{"formula": "LaLu2Zn", "sg": "P4mm", "xc": "DFT (PBEsol)", "calculated energy gap [eV]": 0.00}
{"formula": "BiO3Sc", "sg": "Cc", "case": "+3% equibiaxial strain in (001)", "xc": "hybrid DFT (HSE06)", "calculated energy gap [eV]": 4.10}
{"formula": "1T-palladium diselenide", "xc": "DFT (LDA)", "volume [Å³ per atom]": 18.7, "experiment": "PdSe2 (Pbca): volume = 21.20 Å³/atom (diffraction)"}
{"formula": "Se5Tl2", "sg": "I4/m", "xc": "DFT (r2SCAN)", "remark": "without LO-TO splitting", "highest phonon wavenumber at q = 0 (without LO–TO splitting) [cm⁻¹]": 207}